Crystal, Symmetry, Case, expt., Theory, Calculated electronic band gap [eV]
MnFeB2, Amm2, "(010) surface, 5.8 Å film", -, HISS, 0.00
(100) V4NiGa surface, Cmmm, 3.9 Å film, -, HSE, 0.00
CaPtP, Pmc2_1, -, -, r2SCAN+D3(BJ), 0.00
Sc4As2PSe, P4/mmm, -, -, HSEsol, 0.00
BaMoW2Se3, P2_1/m, -, -, HSE, 0.00
Cd4SnS5, I4/mmm, -, -, r²SCAN, 0.00
(100) ordered SnS0.2Se0.8 surface, I4/mmm, 8.4 Å film, -, LDA, 0.74
(001) HfRhSi surface, Pnma, 11.1 Å film, -, LDA, 0.00
Rb2NiBr5, I4mm, "(100) surface, 18.6 Å film", -, HISS, 1.11
γ′-gallium selenide, R-3m, "nanosheet, 1 layer", "GaSe (single tetralayer (Se-Ga-Ga-Se), P-6m2): optical gap = 3.3 eV (monolayer, cathodoluminescence)", HSE12s, 2.92
(001) Pt2Ni surface, I4/mmm, 11.0 Å film, -, HSEsol, 0.00
(110) zircon-type scandium vanadate surface, -, 4.8 Å film, "bulk ScVO4 (I41/amd): optical gap = 3.49 eV (77 K, lowest band of the luminescence excitation spectrum)", GGA-PBEsol, 2.76